Simulation summary

According to PET-MAD-S 1.6+D3(BJ) (machine-learned potential), Na8SeS3 (Pm-3m, no. 221) has a vt (polycrystal) of 2.951 km s⁻¹ and a Debye temperature ΘD from the average sound velocity of 342.4 K.
At the DFT (PBEsol) level, Zn2CdSe3 (I212121, no. 24) shows a mixing enthalpy with respect to P6222 ZnSe and P6222 CdSe of 12.63 meV atom⁻¹.
According to HSE06 hybrid DFT, Ca2HfZrSbP3 (Pm, no. 6) has a mean atomic volume of 22.7 Å^3/atom.
Measurements on FeB4 (Pnnm) find a volume of 7.28 Å³/atom (diffraction). According to r2SCAN meta-GGA, orthorhombic iron tetraboride has a mean atomic volume of 7.1 Å^3/atom.
According to r2SCAN meta-GGA, Zr3TiN4O2 (Cm, no. 8) (remark: doubtful: the cell and its end members may not have kept one structure) has a mixing enthalpy with respect to C2/m Ti2N2O and C2/m Zr2N2O of 0.549 meV atom⁻¹.
According to r2SCAN+SOC, YPd2Al3 (P6/mmm, no. 191) has an E_f of -0.91 eV/atom.
At the DFT (PBEsol) level, BaAl2H2 (P-3m1, no. 164) shows an incompressibility of 43 GPa.
According to r2SCAN+SOC, Au2InPd2Sb (P-4m2) (remark: doubtful: it includes the strain energy of another functional's geometry) has an E_f of -0.18 eV/atom.
According to HSE06 hybrid DFT, Mg2GeS4 (I-42m, no. 121) (remark: doubtful) has a directional harmonic mean hole mass ⟨1/mh*⟩⁻¹ of 1.581 mₑ.
At the r2SCAN meta-GGA level, Ta3VNb2Ru2 (Fmmm) shows an E_f of -0.27 eV/atom.
At the DFT (PBEsol) level, InAl3P3Sb (Pmm2, no. 25) (biaxially strained by -1.5% in the (001) plane) shows a mean atomic volume of 23.3 Å^3/atom.
At the PBEsol+SOC level, Cu2NiSiS3Te (Cm, no. 8) shows a maximum local spin moment of 0.780 μB and a maximum absolute local orbital moment of 0.083 μB.
According to HSE06 hybrid DFT, SrLiSF (P4/nmm, no. 129) has a mean atomic volume of 17.6 Å^3/atom.
At the WC level, NbRuSi (P-6m2) shows a mean atomic volume of 14.6 Å^3/atom.
Experiment gives InP (P63mc) a band gap of 1.42 eV (nanostructure, 300 K, photoluminescence). At the r2SCAN meta-GGA level, WZ indium phosphide (uniaxial [1-100] strain of +1.5%) shows a calculated electronic band gap of 1.03 eV.
At the DFT (PBEsol) level, Sr2OIBr (Ima2, no. 46) (biaxially strained by -0.75% in the (100) plane) (remark: without LO-TO splitting) shows an ω_max(Γ) of 460 cm⁻¹.
According to DFT (PBEsol), CuInPbTe3Se (P1, no. 1) has a minimum optical phonon frequency ω_min at the Γ point (imaginary modes negative) of 37.06 cm⁻¹.
According to r2SCAN meta-GGA, LaIrGe (I41md, no. 109) has an E_f of -0.94 eV/atom.
At the r2SCAN meta-GGA level, In5GaSb5As (P3m1) shows a crystal density of 5.558 g/cm^3, an average nearest-neighbor distance ⟨dNN⟩ of 2.743 Å, a unit-cell parameter a of 4.537 Å, a lattice constant c of 22.24 Å and a ⟨dNN⟩ (Sb site, 4-fold coordination) of 2.794 Å.
At the Stillinger-Weber (force field) level, Cd4SSe2Te (P-4m2, no. 115) shows an incompressibility of 51 GPa.
At the HSEsol level, Rb2Cu2HfS4 (C222, no. 21) (uniaxial ε_[001] = +3%, ε⊥ = 0) (remark: doubtful: the k-points may have missed a band edge, or a crossing of bands) shows a calculated electronic band gap of 3.23 eV.
According to PET-OMAD-S (machine-learned potential), Ti2SnGeO8 (Cmmm) has a mean atomic volume of 10.6 Å^3/atom.
At the DFT (PBEsol) level, Ca2Hf3O8 (C2/m) (+1.5% shear strain between [100] and [010]) shows a minimum optical phonon frequency ω_min at the Γ point (imaginary modes negative) of 86.16 cm⁻¹, a mean clamped-ion dielectric constant of 3.903 and a n_avg (long-wavelength limit, mean over directions) of 1.976.
According to DFT-LDA, Hf2Zr2S5Te3 (Pm, no. 6) has a mean atomic volume of 24.0 Å^3/atom.